According to HSE06+D3, C₇H₇BrO₄ (space group P-1) has a calculated direct band gap of 3.866 eV.
According to PBEsol, Ba₃Mg₂O₁₄Si₄Sr (space group Cm) (+1% [010] uniaxial strain) has a cell volume per atom of 14.9 Å^3/atom.
Measurements on CS14 (R-3m) at ambient pressure find a volume of 25.30 Å³/atom (diffraction). According to LDA, CS₁₄ (space group R-3m) (at 3 GPa) has a cell volume per atom of 19.9 Å^3/atom.
According to PBEsol, Ge₃Si₂Sn₃ (space group Cm) (biaxial ε∥ = +1%, (001) plane) has a cell volume per atom of 26.4 Å^3/atom.
At the SevenNet-0 (machine-learned potential) level, Al₂FePd₆ (space group Fmmm) (remark: doubtful: it relaxed to a cell whose proportions differ from the given one's by over 8%) shows a bulk modulus K of 145 GPa.
At the PET-MAD-S 1.6 (machine-learned potential) level, TaNbN2 (space group Imm2) (+2.4% biaxial strain in the (001) plane) shows an energy relative to the unstrained structure of 23.78 meV per atom and an average in-plane normal stress (+ tensile, − compressive) of 14.30 GPa.
At the r2SCAN level, C₂₀H₁₄MnS₁₀ (space group P-1) (remark: doubtful: it includes the strain energy of another functional's geometry) shows an E_f of 0.00 eV/atom.
According to LDA, F₆NiTa (space group C2/m) (using the PdTaF₆ cell parameters) has a calculated bandgap of 0.00 eV.
At the vdW-DF3-opt1 level, Sc3RuIr2Al3 (space group P-62m) shows a cell volume per atom of 16.4 Å^3/atom.
At the MACE-MPA-0 (machine-learned potential) level, Nb4Mn4Ni4Zn3Ga (space group P-43m) (remark: without LO-TO splitting) shows a highest optical phonon frequency at Γ of 235 1/cm.
At the PBEsol level, Al₂In₃N₄Sb (space group R3m) (at 1.5 GPa) shows an electronic DOS in a window of about ±0.2 eV centered on the Fermi energy of 0.194 states/eV per atom.
At the r2SCAN0 level, KInCl3 (space group R3) shows a calculated direct band gap of 4.581 eV.
According to PET-OMat-S (machine-learned potential), HgSSeZn (space group P3m1) (using the CdHgSSe cell parameters) has a wavenumber of the lowest-lying optical phonon at the Brillouin zone centre (negative if imaginary) of 36.57 1/cm.
According to SCAN, Mg₃OSi (space group Pm-3m) has a cell volume per atom of 14.4 Å^3/atom.
At the PBEsol level, In2Al2PSb3 (space group P4mm) (on the lattice of In2Ga2PSb3) shows a mean distance to the closest neighbouring atom of 2.746 angstrom and an average distance from the Al site to its first coordination shell of 2.765 angstrom.
At the r2SCAN level, Cu₃Ir (space group C2/m) (under biaxial strain of +2% in the (001) plane, other dimensions fixed) shows a mean distance to the closest neighbouring atom of 2.593 angstrom, a d_min(Cu–first shell) of 2.585 angstrom and a maximum distance from Cu to its first-shell neighbors of 2.672 angstrom.
According to PBEsol+SOC, CaIr₅ (space group P6/mmm) has an electronic DOS in a window of about ±0.2 eV centered on the Fermi energy of 1.286 states/eV per atom.
As measured, C7H9N (C2/c) at ambient pressure has a volume of 9.41 Å³/atom (150 K, diffraction). At the PET-MAD-S 1.6+D3(BJ) (machine-learned potential) level, C₇H₉N (space group C2/c) (at 6 GPa) shows a cell volume per atom of 6.8 Å^3/atom.
According to HISS+SOC, niobium gallium carbide MAX phase (space group P6₃/mmc) (+1% [0001] uniaxial strain, lateral dimensions fixed) has a calculated bandgap of 0.00 eV.
Measurements on unstrained MoN (P63mc) find a volume of 10.01 Å³/atom (diffraction). According to PBEsol, MoN (molybdenum mononitride) (space group P6₃/mmc) (+2.4% [1-100] uniaxial strain) has a cell volume per atom of 9.9 Å^3/atom.
At the MS2 level, Br₂FHPb₂ (space group P-4m2) shows an E_f of -1.01 eV/atom.
At the HSE06 level, PbSe₄Zn₃ (space group R3m) shows a calculated bandgap of 1.32 eV.
At the r2SCAN level, GaIn₃N₄ (space group Pm-3m) shows an electronic DOS in a window of about ±0.2 eV centered on the Fermi energy of 0.203 states/eV per atom, a Hill-averaged shear modulus GH of 112.7 GPa, a Young's modulus (Voigt–Reuss–Hill average) of 282.7 GPa, a second-order elastic constant C11 of 297.9 GPa, a second-order elastic constant C12 of 138.9 GPa and a second-order elastic constant C44 of 142.4 GPa.
At the HSE06 level, C₄FeO₄ (space group Ibam) shows a calculated direct band gap of 3.242 eV.